Calculated properties

Q: What does PBEsol+D3(BJ) give for InBi2O4F (space group No. 12) (-0.8% (001) biaxial strain)?
A: The cell volume per atom is 13.6 Å^3/atom.

Q: What does SevenNet-l3i5 (machine-learned potential) give for CrNbSi3C5 (space group No. 156)?
A: The cell volume per atom is 11.3 Å^3/atom.

Q: What does r2SCAN give for ZnLi2GeS2Se2 (space group No. 42)?
A: The cell volume per atom is 21.3 Å^3/atom.

Task: estimate the PET-OMat-S (machine-learned potential) result for Cu8PtMn2 (space group No. 12) (remark: not the ground state).
Answer: cell volume per atom 12.7 Å^3/atom

Q: What does optB88-vdW give for body-centered cubic Sr?
A: The cell volume per atom is 51.5 Å^3/atom.
In experiments on Sr (Fm-3m), the volume is 56.32 Å³/atom (diffraction).

Q: What does OFR2 give for ordered Ba0.5Ca0.5O (space group No. 123)?
A: The cell volume per atom is 17.6 Å^3/atom.

Task: estimate the PBEsol result for NiLaLi2 (space group No. 63).
Answer: cell volume per atom 19.7 Å^3/atom

Q: What does HSE06 give for V3NbO10 (space group No. 1) (at 3 gigapascals)?
A: The cell volume per atom is 12.4 Å^3/atom.

Q: What does PBEsol give for MnPtCo3Ni3 (space group Amm2)?
A: The cell volume per atom is 11.3 Å^3/atom.

Q: What does r²SCAN+rVV10 give for MoNbSe5 (space group No. 11)?
A: The cell volume per atom is 21.9 Å^3/atom.

Task: estimate the r²SCAN+D3(BJ) result for C8H16N2O8S2 (space group No. 2) ([001] axis strained uniaxially by -1.5%).
Answer: cell volume per atom 8.8 Å^3/atom
Experiment gives unstrained C8H16N2O8S2 (P-1) a volume of 9.32 Å³/atom (295 K, diffraction).

Task: estimate the HSE06 result for ZrFe2Sb (space group P63/mmc) (remark: not the ground state).
Answer: cell volume per atom 17.4 Å^3/atom

Q: What does r2SCAN give for Al2CdO4 (space group No. 160)?
A: The cell volume per atom is 10.5 Å^3/atom.

Task: estimate the LDA result for NaCl-type BaO.
Answer: cell volume per atom 20.3 Å^3/atom

Q: What does r²SCAN+rVV10 give for SnGeSeTe (space group Pm)?
A: The cell volume per atom is 28.0 Å^3/atom.

Q: What does HSE06 give for GaZn2Y3 (space group No. 164) (+1.6% (0001) biaxial strain)?
A: The cell volume per atom is 23.6 Å^3/atom.

Q: What does r2SCAN give for orthorhombic AgCNS ([001] axis strained uniaxially by +2%)?
A: The cell volume per atom is 20.2 Å^3/atom.
Measurements on unstrained AgCNS (Pnnm) find a volume of 20.16 Å³/atom (diffraction).

Q: What does r²SCAN+D3(BJ) give for C9H7N3 (space group P-1)?
A: The cell volume per atom is 10.2 Å^3/atom.
Experimentally, C9H7N3 (P-1) has a volume of 10.68 Å³/atom (100 K, diffraction).

Q: What does r²SCAN+D3(BJ) give for fcc Ar (space group No. 225)?
A: The cell volume per atom is 37.1 Å^3/atom.

Task: estimate the r2SCAN result for SnAg2SrS4 (space group No. 23).
Answer: cell volume per atom 24.0 Å^3/atom

Task: estimate the PET-OMat-S (machine-learned potential) result for Sn6CuPd (space group No. 2).
Answer: cell volume per atom 24.5 Å^3/atom

Task: estimate the r2SCAN result for C15 W2Hf (space group No. 227).
Answer: cell volume per atom 18.2 Å^3/atom
In the lab, W2Hf (Fd-3m) shows a volume of 18.16 Å³/atom (diffraction).

Q: What does r2SCAN give for GaBP2 (space group P3m1) (-0.8% biaxial strain in the (11-20) plane)?
A: The cell volume per atom is 15.6 Å^3/atom.

Q: What does HSE06 give for Ag2ZnSiTe3S (space group No. 1)?
A: The cell volume per atom is 27.6 Å^3/atom.